PBE predicts that WMoO6 (space group Amm2) (+2.25% shear strain between [010] and [001]) (remark: doubtful) has an electron band mass of 0.46 m0. PBEsol predicts that sigma-Ni₂P₂O₇ (+1% biaxial strain parallel to (001)) (remark: not the ground state) has an a-axis length of 4.494 angstrom, a unit-cell parameter b of 9.919 angstrom, a cell length c of 5.128 angstrom, a theoretical density of 4.266 g/cm^3, a ⟨dNN⟩ of 1.624 angstrom and a d_min(O–first shell) of 1.535 angstrom. Experiment gives Ni2P2O7 (P21/c) a = 4.475, c = 5.212 Å (diffraction, on the paper's own axes). Experiment gives unstrained Ni2P2O7 (β, C2/m) a density of 4.1698 g/cm³ (single crystal, 853 K, X-ray density, high-temperature Weissenberg X-ray). HSE06@PBE gives Al₄P₃As (space group Cm) (under uniaxial strain of -2.4% in the [010] direction) a computed band-gap energy of 1.93 eV. HSE06@PBE gives Ga₂BP₃ (space group Imm2) (+1.5% biaxial strain parallel to (001)) a computed Eg (direct) of 1.911 eV. SevenNet-0 (machine-learned potential) gives Ca₂MnFeSi₂ (space group P4̄m2) (remark: without LO-TO splitting) a maximum zone-center phonon frequency (no LO-TO splitting) of 364 cm^-1. PBEsol gives CuCo₂AlO₄ (space group C2/m) (+0.75% biaxial strain parallel to (001)) a volume per atom of 9.9 Å^3/atom. PBEsol predicts that TiTa₂CN₂ (space group P6̄m2) (lattice parameters set to TiW₂CN₂ values) (remark: doubtful) has a magnetic moment per atom of 0.07 μ_B/atom. MACE-MPA-0 (machine-learned potential) gives VMoN₂ (space group P3m1) (-1.5% biaxial strain parallel to (0001)) a ΔE vs. the undeformed cell of 8.842 meV/atom and an average in-plane stress (tensile positive) of -10.31 GPa. PBE gives La₂Fe₃AuSi₄ (space group P4̄m2) (remark: not the ground state) a magnetic moment per atom of 0.12 μ_B/atom. SevenNet-0 (machine-learned potential) predicts that GaInAsSb (space group R3m) (under uniaxial strain of +4.5% in the [0001] direction) has a lowest optical phonon frequency at Γ (imaginary shown as negative) of 49.02 cm^-1. PBE predicts that AgZn2InSe4 (space group I-42m) (remark: doubtful: it includes the strain energy of another functional's geometry) has a heat of formation of -0.53 eV per atom. Buckingham (force field) predicts that anatase TiO₂ (space group I4₁/amd) (+1% biaxial strain parallel to (001)) (remark: without LO-TO splitting) has a maximum zone-center phonon frequency (no LO-TO splitting) of 786 cm^-1. When unstrained TiO2 (anatase, I41/amd) is measured, the highest zone-centre phonon is 639 cm⁻¹ (powder, Raman). PBE predicts that Zr₂PtNiSn₂ (space group R3m) (under uniaxial strain of -1.5% in the [11̄00] direction) has a volume per atom of 20.6 Å^3/atom. LDA predicts that Mo₂SSe₃ (space group P3m1) has a volume per atom of 18.8 Å^3/atom. rev-vdW-DF2 gives WAsBr (space group P6̄m2) (under an applied pressure of 1 GPa) a computed band-gap energy of 0.00 eV. LDA gives KSbO3 (space group R-3) a K0 of 80 GPa. MACE-MPA-0 (machine-learned potential) predicts that InAlO₃ (space group P6₃/mmc) (-2% biaxial strain parallel to (0001)) has a ΔE vs. the undeformed cell of 9.343 meV/atom and an average in-plane stress (tensile positive) of -6.910 GPa. PBEsol gives In2GaAlP4 (space group Cm) (remark: doubtful) a static εr of 12.8. rSCAN gives ZrSi₄CGe₄ (space group R3m) (under an applied pressure of 3 GPa) an average DOS within approximately ±0.2 eV of the Fermi level of 0.499 states/eV per atom. LDA predicts that ScVO₂Se₂ (space group P6̄m2) (remark: doubtful: it includes the strain energy of another functional's geometry) has a heat of formation of -1.43 eV per atom. r²SCAN gives LiAlCo₄Se₈ (space group F4̄3m) a lowest optical phonon frequency at Γ (imaginary shown as negative) of 107.7 cm^-1. PBEsol gives CaCo₂TiO₆ (space group R32) a volume per atom of 9.3 Å^3/atom. PBE predicts that Cu (space group Fm-3m) has a theoretical density of 8.899 g/cm^3, a ⟨dNN⟩ of 2.560 angstrom, an a-axis length of 3.620 angstrom and an average of the 12 shortest interatomic distances from the Cu site of 2.560 angstrom. Measurements on it find a density of 8900 kg/m³ (300 K) and a = 3.61 Å (cubic). PBEsol predicts that rock-salt TiC (under an applied pressure of 4 GPa) has an a-axis length of 4.274 angstrom, a theoretical density of 5.095 g/cm^3, a ⟨dNN⟩ of 2.137 angstrom, a d_min(C–first shell) of 2.137 angstrom, a d_max from C to its first coordination shell of 2.137 angstrom and a change in cell volume of -1.451 %. As measured, TiC (Fm-3m) at ambient pressure has a = 4.32 Å. As measured, TiC (cubic, Fm-3m) at ambient pressure has a density of 4.94 g/cm³ (single crystal, 298 K). PET-OMat-S (machine-learned potential) predicts that Zn₄SSe₃ (space group P6̄m2) has a volume per atom of 24.1 Å^3/atom. PET-OMAD-S (machine-learned potential) predicts that delafossite PdCoO2 (space group R-3m) (+1% biaxial strain in the (0001) plane) has a volume per atom of 10.2 Å^3/atom. MACE-MPA-0 (machine-learned potential) gives GeZr3O8 (space group I4/mmm) (remark: without LO-TO splitting) a maximum zone-center phonon frequency (no LO-TO splitting) of 640 cm^-1. B3PW91 gives zinc-blende AlSb (-1.5% biaxial strain parallel to (001)) a computed band-gap energy of 2.02 eV. Experimentally, unstrained AlSb (F-43m) has a band gap of 1.6 eV (300 K). PBE predicts that tetragonal Nb₄N₃ ((001)-plane biaxial strain: -2.4%, cell clamped out of plane) has an average DOS within approximately ±0.2 eV of the Fermi level of 0.360 states/eV per atom. PET-OMAD-S+D3(BJ) (machine-learned potential) gives Ga5P2As3 (space group I-4m2) (-1% uniaxial strain along [100]) a ΔE vs. the undeformed cell of 0.677 meV/atom and a σ_uniaxial (tensile > 0) of -1.071 GPa. PBEsol gives Na6Cl5I (space group Cmmm) (+1% biaxial strain in the (001) plane) an a-axis length of 5.850 angstrom, a unit-cell parameter b of 17.34 angstrom, a cell length c of 5.761 angstrom, a theoretical density of 2.513 g/cm^3, a ⟨dNN⟩ of 2.814 angstrom and a d_min(I–first shell) of 2.880 angstrom. PET-OMat-S (machine-learned potential) gives CoNiAl₂ (space group P2₁) (under uniaxial strain of -1% in the [100] direction) a volume per atom of 12.1 Å^3/atom.